DFT results

DFT-r2SCAN gives Ti5Co (Cmcm) a unscreened plasma energy of free electrons of 2.56 eV, a least unscreened plasma energy over polarisations of 2.24 eV, a lowest plasmon of 16.80 eV, a plasmonic quality −ε1/ε2 at 633 nm of 0.07, a sunlight absorbed by an opaque piece of 40 % and a daylight through a 10 nm film of 20 %.
DFT-r2SCAN gives ZrRh (Pnma) a volume of 18.1 Å³ per atom. Experimentally, it has a volume of 19.66 Å³/atom (diffraction).
r2SCAN+U gives La5CoRe3O16 (#2) an elastic constant (C24) of -1.3 GPa, an elastic constant (C25) of 6.7 GPa, an elastic constant (C26) of -8.8 GPa, an elastic constant (C34) of -4.4 GPa, an elastic constant (C35) of 2.8 GPa and an elastic constant (C36) of -12.0 GPa.
r2SCAN+rVV10 predicts that Li2CeYTe4 (#10) has an electrons per atom (filled shells, Ce 5d) of 1.9, an electrons per atom (filled shells, Ce 4f) of 1.2, a band centre from the valence band top (filled shells, Ce 4f) of -0.17 eV, an electrons per atom (filled shells, Y 4d) of 1.8, an electrons per atom (filled shells, Te 5s) of 1.7 and a band centre from the valence band top (filled shells, Te 5s) of -10.82 eV.